DFT results

We ran PET-MAD-S 1.6+D3(BJ) (machine-learned potential) on SrBi2O4 in C2/m (-2% uniaxial strain along [001]) (remark: without LO-TO splitting) and found that its highest zone-center phonon frequency is 678 cm-1.
In the lab, Rb1 S2 Y1 (R-3m) shows a volume of 26.95 Å³/atom (302 K, diffraction). When hexagonal Rb1 S2 Y1 in P6$_{3}$/mmc is calculated with SCAN, the volume is 27 Å³/atom.
When tetragonal Pt1 Ti1 Zr1 in P4/nmm is calculated with AM05, the density of states within about 0.2 eV of the Fermi level is 0.620 states/eV per atom.
When tetragonal Co1 Pt8 in I4/mmm (under 10 GPa pressure) is calculated with PBEsol+DMFT, the largest lasting moment of a d shell in the paramagnet is 1.732 μB and the largest instantaneous moment of a d shell is 1.971 μB.
In the lab, CaH2 (Pnma) shows a volume of 12.23 Å³/atom (293 K, diffraction). We ran TPSS on Ni2In-type calcium hydride (relaxed from P63/mmc) and found that its volume is 11 Å³/atom.
We ran r²SCAN+rVV10 on monoclinic Cd2 Cl1 I5 Mn1 in Cm (-1.5% [100] uniaxial strain) and found that its volume is 34 Å³/atom.
We ran HSE06 hybrid DFT on monoclinic Ga4 O7 Sr1 in C2/c (-0.8% [001] uniaxial strain) and found that its lowest optical phonon at the zone centre (negative if imaginary) is 75.23 cm⁻¹.
We ran r2SCAN meta-GGA on rhombohedral Al1 N2 Sc1 in R$\bar{3}$m (+3% (0001) biaxial strain, out-of-plane dimension fixed) and found that its mean distance to the nearest neighbour is 2.171 Å, its shortest distance from Al to its first shell of neighbours is 2.127 Å and its longest distance from Al to its first shell of neighbours is 2.147 Å.
We ran r2SCAN meta-GGA on monoclinic Al2 As3 In2 P1 in C2/m and found that its volume is 20 Å³/atom.
As measured, unstrained Ag2 Ba1 Se4 Si1 (tetragonal, I-42m) has a band gap of 1.83 eV. When tetragonal Ag2 Ba1 Se4 Si1 in I$\bar{4}$2m (+1.5% (001) biaxial strain, out-of-plane dimension fixed) is calculated with HISS, the theoretical band gap is 1.6 eV.
We ran HSE06 hybrid DFT on tetragonal niobium digermanide in I4/mmm and found that its bulk modulus is 159 GPa.
We ran DFT (PBEsol) on YCuSnSe2S in Cc (remark: doubtful) and found that its static dielectric constant is 41.
We ran r2SCAN meta-GGA on cubic Ba1 F6 Fr2 Sr1 in Fm$\bar{3}$m (+1% (111) biaxial strain) (remark: without LO-TO splitting) and found that its highest zone-center phonon frequency is 424 cm-1.
When HgO (Pnma) is measured, the static permittivity is 12.6 (298 K, red form, at 100 kHz). We ran DFT (PBEsol) on cinnabar-type mercuric oxide and found that its static dielectric constant is 11.
We ran DFT (PBEsol) on trigonal As6 Ga1 In5 in P31m and found that its bulk modulus is 57 GPa.
When PtS2 (P-3m1) is measured, the highest zone-centre phonon is 343 cm⁻¹ (film, Raman). We ran rVV10 on 1T-platinum disulfide (+3% (10$\bar{1}$0) biaxial strain, out-of-plane dimension fixed) (remark: without LO-TO splitting) and found that its highest zone-center phonon frequency is 307 cm-1.